Task: estimate the DFT (LDA) result for HLi (#225) (+3% [110] uniaxial strain).
Answer: computed band gap 2.48 eV

Task: estimate the HSE06@PBE result for CaGa2GeO6 (#148) (under 3 GPa pressure).
Answer: computed smallest direct gap 5.761 eV

Q: What does SevenNet-0 (machine-learned potential) give for wurtzite AlAs (#186) ((0001)-plane biaxial strain: -1.5%)?
A: The volume is 23.1 Å³ per atom.
Experiment gives unstrained AlAs (F-43m) a volume of 22.67 Å³/atom (diffraction).

Task: estimate the HSE06+D3(BJ) result for ZnV2O6 (C2).
Answer: computed band gap 4.10 eV
As measured, it has an optical gap of 2.09 eV (from a Tauc plot for an indirect gap, at an unstated temperature, by diffuse reflectance, on a powder).

Task: estimate the DFT-PBE result for CoIn3 (#136).
Answer: density of states within about 0.4 eV of the Fermi level 0.425 states/eV per atom

Task: estimate the DFT-r2SCAN result for LiCu2 (I4/mmm) (remark: doubtful).
Answer: mean Fermi velocity 8.482 10⁵ m/s

Q: What does RPBE give for AsLi6NbO8 (#3) (ε = +3% along [010], all other strain components zero)?
A: The computed smallest direct gap is 3.431 eV.

Q: What does PBE0@PBE give for LiNaO (#129)?
A: The computed band gap is 5.73 eV.

Q: What does MACE-MPA-0 (machine-learned potential) give for a freestanding sheet of BiSbSe3 (biaxial strain ε∥ = +2%)?
A: The lowest optical phonon at the zone centre (negative if imaginary) is 43.59 cm⁻¹.

Task: estimate the GLLB-SC result for HfOS3Sn (#8) (+3.6% [010] uniaxial strain).
Answer: computed band gap 1.57 eV

Task: estimate the PBEsol+U result for GdYBi2 (R-3m).
Answer: computed band gap 0.00 eV

Q: What does DFT-PBEsol give for ordered Ba0.5Sr0.5RuO3 (#38) ((001)-plane biaxial strain: -1.2%)?
A: The volume is 12.3 Å³ per atom.

Task: estimate the r2SCAN+rVV10 result for ZrTi3O8 (Cmmm).
Answer: volume 10.9 Å³ per atom

Task: estimate the AM05 result for Li8HfO6 (R-3) (-0.8% biaxial strain in the (0001) plane) (remark: doubtful: it includes the strain energy of another functional's geometry).
Answer: energy relative to the unstrained cell 1.445 meV/atom

Q: What does DFT-PBE give for VPtS2Se2 (P-3m1)?
A: The net magnetic moment is 0.21 μB per atom.

Q: What does PET-MAD-S 1.6 (machine-learned potential) give for In2TeS (Cm)?
A: The volume is 30.0 Å³ per atom.

Task: estimate the DFT (LDA) result for Cu3Ni5 (#139).
Answer: net magnetic moment 0.25 μB per atom

Task: estimate the DFT-PBEsol result for HfGeSi2O8 (I-4).
Answer: formation energy -2.60 eV per atom

Q: What does DFT-PBEsol give for Sr2ScMnO5F (Pmmm) (on the lattice of Sr2GaMnO5F)?
A: The largest spin moment on one atom is 2.262 μB.

Task: estimate the DFT-r2SCAN result for BaCd2S3 (#65) (remark: doubtful: the gap is so narrow that the bands may be crossed or inverted).
Answer: computed smallest direct gap 0.947 eV

Q: What does SCAN give for BaN2 (C2/c) (-3.6% uniaxial strain along [100])?
A: The density of states within about 0.2 eV of the Fermi level is 0.489 states/eV per atom.

Q: What does DFT-PBEsol give for Ge (Ia-3)?
A: The density of states within about 0.2 eV of the Fermi level is 0.204 states/eV per atom.

Task: estimate the SevenNet-0 (machine-learned potential) result for F6PbRb2Sn (#123) (remark: without LO-TO splitting).
Answer: highest zone-center phonon frequency 347 cm⁻¹

Task: estimate the PET-MAD-S 1.6+D3(BJ) (machine-learned potential) result for Pt3S2Se4 (C2/m) (-2.4% biaxial strain in the (001) plane, other dimensions held) (remark: doubtful: it relaxed to a cell whose proportions differ from the given one's by over 8%).
Answer: lowest optical phonon at the zone centre (negative if imaginary) 86.67 cm⁻¹